Computed values

Compound  Space group  Theory  Remark  Formation energy [eV/atom]  measured
hexagonal La2Ru3Pt3B4  P6/mmm  optB88-vdW  doubtful: it includes the strain energy of another functional's geometry  -0.49  -
trigonal Sc2AlN3  P-3m1  PET-MAD-S 1.6 (machine-learned potential)  -  -1.93  -
trigonal Ba2SbNbSe6  P-3m1  PET-MAD-S 1.6 (machine-learned potential)  -  -1.26  -
rhombohedral TaCu  R-3m  rSCAN  doubtful: it includes the strain energy of another functional's geometry  0.30  -
LaAgHf2O6  P4/mmm  SCAN  doubtful: it includes the strain energy of another functional's geometry  -3.29  -
tetragonal Ba3In2O5F2  I4/mmm  PBEsol  -  -2.57  -
orthorhombic Sr2ZrSnO6  Pmm2  MACE-MPA-0 (machine-learned potential)  -  -2.85  -
cubic KLaHfTiO6  F-43m  r²SCAN  doubtful: it includes the strain energy of another functional's geometry  -3.45  -
KLaSn2S6  P4/mmm  PET-OMAD-S (machine-learned potential)  -  -0.77  -
hexagonal CsMnP3O9  P-6c2  PBE+U  -  -2.65  -
orthorhombic SrCd2S3  Cmmm  PBE+D3  -  -0.95  -
trigonal VSTe  P3m1  rVV10  -  -0.60  -
TiGa3N4  Pm-3m  PBEsol  doubtful: it includes the strain energy of another functional's geometry  -0.70  -
ScIn2Al2N5  R3m  MS2  -  -0.82  -
Hf2WVO8  C2/m  PBE  -  -2.77  -
tetragonal WCoAs  P4/nmm  PBE  doubtful: it includes the strain energy of another functional's geometry  0.18  -
tetragonal YTaO4  P-4m2  PBEsol  -  -3.16  YTaO4 (M' monoclinic, P2/c): formation enthalpy = -2067 kJ/mol (powder, 298 K, oxide melt solution calorimetry with literature oxide enthalpies)
monoclinic HfZr2GeO8  Cm  SCAN  doubtful: it includes the strain energy of another functional's geometry  -3.28  -
Na2CrOF4  Cmcm  PBE+U  -  -2.76  -
Ga4PAsSb2  Pm  PBE  -  -0.24  -
orthorhombic ZrSiO4  C2221  SevenNet-0 (machine-learned potential)  -  -2.96  ZrSiO4 (zircon, I41/amd): formation enthalpy = -2023.8 kJ/mol (298 K)
monoclinic ordered W0.25Mo0.75S2  Cm  rev-vdW-DF2  doubtful: it includes the strain energy of another functional's geometry  -1.02  -
CsRbMgSe2  P-4m2  r²SCAN  -  -1.00  -
rhombohedral ordered In0.5Ga0.5AlS3  R3  MACE-MPA-0 (machine-learned potential)  -  -0.73  -
51R-SiC  R3m  PBEsol  -  -0.27  SiC (cubic, beta, F-43m): formation enthalpy = -65.3 kJ/mol (298.15 K)
tetragonal Au6InSn  P4/mmm  LAK  -  0.00  -
hexagonal FeS  P-62c  LDA  doubtful: it includes the strain energy of another functional's geometry  -0.53  FeS (α, P-62c): formation enthalpy = -95.1 kJ/mol
trigonal Na4PNCl2  P3m1  PBE  -  -0.92  -
BaFe2P2Br2  C2/m  r²SCAN  doubtful: it includes the strain energy of another functional's geometry  -0.55  -
hexagonal Zr6FeTeS  P-6  PET-OMat-S (machine-learned potential)  -  -0.63  -
tetragonal Li2AlPTe  P4/mmm  PBEsol  -  -0.53  -
Pt5IrGe2Si  Pm  PBEsol  doubtful: it includes the strain energy of another functional's geometry  -0.39  -